When intermetallic Ru5RhAl6 (space group P4/mmm, #123) is calculated with r2SCAN meta-GGA, the volume is 13 Å³/atom.
We ran AM05 on stannite-type SnHgCu2Se4 and found that its volume is 25 Å³/atom. Measurements on SnHgCu2Se4 (I-42m) find a volume of 24.25 Å³/atom (diffraction).